tetragonal LaPd2Sb2 [P4/nmm] by PET-OMAD-S (machine-learned potential) (remark: doubtful: it relaxed to a cell whose proportions differ from the given one's by over 8%) -> average volume per atom 22.3 A^3/atom
trigonal GaBN2 [P3m1] by MACE-MPA-0 (machine-learned potential) -> average volume per atom 8.7 A^3/atom
Sn2S3Se [Cm] by PET-MAD-S 1.6+D3(BJ) (machine-learned potential) -> average volume per atom 23.7 A^3/atom
orthorhombic PdSeS [Pca21] by GGA-PBEsol -> average volume per atom 20.1 A^3/atom
rhombohedral Zn2PBr [R3m] by PET-OMat-S+D3(BJ) (machine-learned potential) -> average volume per atom 23.3 A^3/atom
Mo2Si3C5 [Imm2] by r2SCAN+rVV10 -> average volume per atom 11.4 A^3/atom
scheelite-type lead(II) tungstate by GGA-PBEsol -> average volume per atom 14.8 A^3/atom; vs observed: volume 15.04 Å³/atom (290 K, diffraction)
sylvite (potassium chloride) by GGA-PBEsol -> average volume per atom 30.1 A^3/atom; vs observed: volume 31.15 Å³/atom (diffraction)
β1-trinickel silicide by GGA-PBE -> average volume per atom 10.8 A^3/atom
hexagonal BaSrH3NO6 [P-6] by MACE-MPA-0 (machine-learned potential) -> average volume per atom 12.8 A^3/atom
RhCuAl2 [C2/m] by PET-MAD-S 1.6 (machine-learned potential) -> average volume per atom 13.6 A^3/atom
trigonal CdZnSeTe [P3m1] by PET-OMAD-S+D3(BJ) (machine-learned potential) -> average volume per atom 27.1 A^3/atom
monoclinic RuNiSi2 [P21] by PET-OMat-S (machine-learned potential) -> average volume per atom 12.3 A^3/atom
beta-digallium triselenide by GGA-PBEsol -> average volume per atom 24.5 A^3/atom; vs observed: volume 24.56 Å³/atom (diffraction)
triclinic Si2As3PO14 [P1] by GGA-PBE -> average volume per atom 10.8 A^3/atom
tetragonal Zn2SnGeP4 [I-4] by GGA-PBEsol -> average volume per atom 21.0 A^3/atom